Computed values

rubidium trifluorozincate (Pm-3m); GGA-PBEsol; volume per atom: 13.8 Å³/atom; vs experiment: RbZnF3 (P63/mmc): volume 14.50 Å³/atom (diffraction)
zirconium chloronitride, ultrathin sheet, uniaxial strain ε<sub>yy</sub> = +1.5%, y in-plane and ⊥ shortest lattice vector; PBE0@PBE; ionisation energy: 7.77 eV
Ga<sub>2</sub>Mn<sub>3</sub>N<sub>2</sub>V<sub>3</sub> (P-4m2), (110) in-plane biaxial strain of -1%; GGA-PBE; calculated E<sub>gap</sub>: 0.00 eV
Ge<sub>4</sub>Ni<sub>3</sub>Pt (Cmmm); GGA-PBEsol; density of states within about 0.2 eV of the Fermi energy: 0.495 states/eV per atom
AlAsIn<sub>2</sub>P<sub>2</sub> (P3m1); GFN1-xTB (tight binding); Voigt–Reuss–Hill shear modulus: 23.04 GPa; Young's modulus (Voigt–Reuss–Hill average): 61.61 GPa; second-order elastic constant C<sub>11</sub>: 95.91 GPa; second-order elastic constant C<sub>12</sub>: 48.01 GPa; second-order elastic constant C<sub>13</sub>: 42.60 GPa; second-order elastic constant C<sub>33</sub>: 109.1 GPa
ordered Cd<sub>0.5</sub>Zn<sub>0.5</sub>O (P3m1), +2.25% (0001) biaxial strain, out-of-plane dimension fixed; PET-OMat-S (machine-learned potential) (remark: without LO-TO splitting); highest-frequency Γ mode without LO–TO splitting: 479 cm⁻¹
NaCl-type magnesium telluride; PET-OMat-S (machine-learned potential); Voigt–Reuss–Hill shear modulus: 31.80 GPa; Young's modulus (Voigt–Reuss–Hill average): 77.58 GPa; second-order elastic constant C<sub>11</sub>: 92.63 GPa; second-order elastic constant C<sub>12</sub>: 22.90 GPa; second-order elastic constant C<sub>44</sub>: 29.91 GPa; polycrystalline Poisson's ratio ν (Hill average): 0.220
Ba<sub>2</sub>O<sub>6</sub>SnTi (Amm2), uniaxial strain ∥ [001]: +1.5%; PET-OMAD-S (machine-learned potential); volume per atom: 13.6 Å³/atom
NaBiSe2 (R3m); GGA-PBE; calculated E<sub>gap</sub>: 1.29 eV
Nb2TiVO8 (Cm); MACE-MPA-0 (machine-learned potential); lowest zone-centre optic mode frequency (negative when imaginary): -123.7 cm⁻¹
α-cobalt metal, +1.6% (0001) biaxial strain, out-of-plane dimension fixed; GGA-PBE (remark: doubtful); strain energy: 8.920 meV atom⁻¹
ordered Sn<sub>0.875</sub>Si<sub>0.125</sub>C (P3m1), fixed Ge<sub>7</sub>SiC<sub>8</sub> cell; WC; density of states within about 0.4 eV of the Fermi energy: 0.178 states/eV per atom
FePt<sub>3</sub> (P4/mmm), (001) in-plane biaxial strain of +1.2%; PW91; magnetic moment per atom: 0.00 μB per atom; vs experiment: unstrained Fe0.25Pt0.75 (alloy, Fm-3m): saturation moment per atom 0.94 μB (4.2 K, magnetization)
GaAl3N4 (Cm), -1.5% biaxial strain in the (001) plane; r²SCAN; average electron effective mass: 0.29 m_e
Al1 Bi2 O6 Ti1 (No. 225), 6 GPa; GGA-PBE (remark: doubtful); density of states within about 0.2 eV of the Fermi energy: 0.343 states/eV per atom
ordered WS<sub>1.75</sub>Se<sub>0.25</sub> (P3m1), (0001) in-plane biaxial strain of -0.5%; GFN1-xTB (tight binding); hole conductivity effective mass (directional harmonic mean): 0.784 m_e; strain energy: 0.634 meV atom⁻¹; average in-plane normal stress (+ tensile, − compressive): -1.179 GPa
ordered Cd<sub>0.5</sub>Hg<sub>0.5</sub>Te (P-4m2); PET-OMat-S (machine-learned potential); volume per atom: 36.7 Å³/atom
CdI2-type vanadous chloride; r²SCAN (remark: not the ground state); highest spin magnetic moment among all atomic sites: 2.563 Bohr magnetons
Al<sub>2</sub>CoNi<sub>2</sub>Ti (Amm2), uniaxial strain ∥ [010]: +0.8%; r²SCAN; cell length a: 4.064 Å; length of lattice vector b: 4.082 Å; cell parameter along the c axis: 8.946 Å; theoretical density: 6.225 g/cm^3; mean nearest-neighbour distance: 2.421 Å; distance from titanium to the closest atom in its first coordination shell: 2.467 Å
ordered Rb<sub>0.5</sub>Li<sub>0.5</sub>PbCl<sub>3</sub> (P4/mmm); GGA-PBE; hole conductivity effective mass (directional harmonic mean): 0.221 m_e
ordered InAl<sub>0.5</sub>Ga<sub>0.5</sub>MgO<sub>4</sub> (Pm); GGA-PBE; calculated E<sub>gap</sub>: 2.16 eV
NaAg4Br5 (C2/m); GFN1-xTB (tight binding); Voigt–Reuss–Hill shear modulus: 10.09 GPa; Young's modulus (Voigt–Reuss–Hill average): 28.16 GPa
As<sub>2</sub>BeCe<sub>2</sub>Te (P-6m2); SevenNet-l3i5 (machine-learned potential) (remark: doubtful: it relaxed to a cell whose proportions differ from the given one's by over 8%; without LO-TO splitting); highest-frequency Γ mode without LO–TO splitting: 872 cm⁻¹
FeCl2 (R-3m); rev-vdW-DF2; volume per atom: 20.4 Å³/atom; vs experiment: volume 21.91 Å³/atom (diffraction)
hafnium(IV) silicate (C2), fixed TiSiO<sub>4</sub> cell; GGA-PBE; calculated E<sub>gap</sub>: 4.76 eV; vs experiment: unstrained HfSiO4 (amorphous): band gap 6.0 eV
HfN<sub>6</sub>W<sub>5</sub> (P-31m); rev-vdW-DF2; density of states within about 0.4 eV of the Fermi energy: 0.431 states/eV per atom
PbSSeZn (P3m1), uniaxial strain ∥ [1-100]: -0.75%; PBE+D3(BJ) (remark: doubtful: the gap is so narrow that the bands may be inverted); hole conductivity effective mass (directional harmonic mean): 0.315 m_e
La<sub>2</sub>S<sub>6</sub>W (R-3); optB88-vdW; second-order elastic constant C<sub>44</sub>: 31.71 GPa
N<sub>8</sub>Si<sub>3</sub>Zr<sub>3</sub> (R3); PET-OMat-S (machine-learned potential); volume per atom: 12.0 Å³/atom
Ge<sub>6</sub>PbSi<sub>5</sub> (P3m1), uniaxial strain ∥ [0001]: -2%; AM05; volume per atom: 22.7 Å³/atom
L12 Fe<sub>3</sub>Ni, uniaxial strain ∥ [001]: -1%; WC; magnetic moment per atom: 1.42 μB per atom
Mo<sub>3</sub>P<sub>5</sub>TaW (P3m1), (10-10) in-plane biaxial strain of -0.8%; PET-MAD-S 1.6 (machine-learned potential); strain energy: 2.450 meV atom⁻¹; average in-plane normal stress (+ tensile, − compressive): -3.406 GPa